With r2SCAN+rVV10, we obtain for USi3 (uranium silicide) (Pm-3m) a spin moment at the U site of 1.03 Bohr magnetons.
Calculations on UB2 (P6/mmm) with revPBE yield a spin moment at the U site of 0.00 Bohr magnetons.
With vdW-DF3-opt2, we obtain for UB4 (uranium boride) (P4/mbm) a spin moment at the U site of 0.00 Bohr magnetons.
With AM05, we obtain for UAs2 (uranium arsenide) (P4/nmm) a spin moment at the U site of 1.24 Bohr magnetons. In experiments on it, the ordered moment is 1.61 μB (for U).
With optB88-vdW, we obtain for UO2 (Fm-3m) a spin moment at the U site of 1.70 Bohr magnetons. Experiment gives it an ordered moment of 1.78 μB (fluorite, single crystal, for U, 5 K, neutron diffraction).
With MS2, we obtain for URu2Si2 (uranium ruthenium silicide) (I4/mmm) a spin moment at the U site of 1.91 Bohr magnetons. As measured, it has an ordered moment of 0.03 μB (CeCu2Si2 type, for U).
Calculations on UO (Fm-3m) with PBE yield a spin moment at the U site of 1.50 Bohr magnetons.
With LAK, we obtain for tetragonal U3Si a spin moment at the U site of 2.13 Bohr magnetons.
With PBE0, we obtain for NaCl-type UN a spin moment at the U site of 1.78 Bohr magnetons. Experimentally, it has an ordered moment of 0.75 μB (NaCl type, for U, 0 K, neutron diffraction).
With HSE06+D3, we obtain for L12 UAl3 a spin moment at the U site of 2.37 Bohr magnetons.